Calculated properties

tetragonal Ti2CuAl8 (space group P4/mmm)
functional: PBEsol
bulk modulus B: 109 GPa

Ga4AlBN6 (space group R3), at 8 GPa
functional: r2SCAN
V/N: 10 Å3/atom

cubic ReO3 (space group Pm-3m), at 12 GPa
functional: SOGGA
remark: without LO-TO splitting
highest optical phonon frequency at Γ: 813 cm⁻¹

monoclinic Na2Cu2ZrTe4 (space group C2/m)
functional: PBEsol
V/N: 25 Å3/atom

orthorhombic TaPt2 (space group Immm)
functional: PBEsol
near-Fermi-level density of states (DOS, window half-width ≈ 0.2 eV): 0.503 states/eV per atom
average band velocity magnitude at EF: 6.282 10⁵ m/s
Hill-averaged shear modulus GH: 122.4 GPa
isotropic Young's modulus in the Voigt–Reuss–Hill (VRH) scheme: 321.2 GPa
ħω_p (directional average): 6.137 eV
orientation-averaged ρλ product: 9.207 10⁻¹⁶ Ω m²

tetragonal Pd2PtSn (space group P4/mmm), (001) in-plane biaxial strain of -1.5%
functional: HISS
average band velocity magnitude at EF: 3.599 10⁵ m/s
strain energy: 6.247 meV atom⁻¹
half-trace of the in-plane stress tensor (compression negative): -4.400 GPa

trigonal Ta2Si3C5 (space group P3m1)
functional: PBEsol
bulk modulus B: 211 GPa

GaN, uniaxially strained by +2.4% along [1-100]
functional: HSE06
theoretical band gap: 3.0 eV
measured: unstrained GaN (wurtzite, P63mc): band gap 3.4 eV (at Γ)

CuAg (space group P4/nmm)
functional: vdW-DF3-opt1
near-Fermi-level density of states (DOS, window half-width ≈ 0.2 eV): 0.278 states/eV per atom

rhombohedral Hf2CCd (space group R3m)
functional: HSE06
remark: doubtful: it includes the strain energy of another functional's geometry
formation energy per atom: -0.6 eV per atom

cubic LaN (space group I-43m)
functional: SOGGA
V/N: 27 Å3/atom
measured: LaN (Fm-3m): volume 18.50 Å³/atom (diffraction)

monoclinic PbCd2ZnSe4 (space group Pm)
functional: HSE06
remark: without LO-TO splitting
highest optical phonon frequency at Γ: 208 cm⁻¹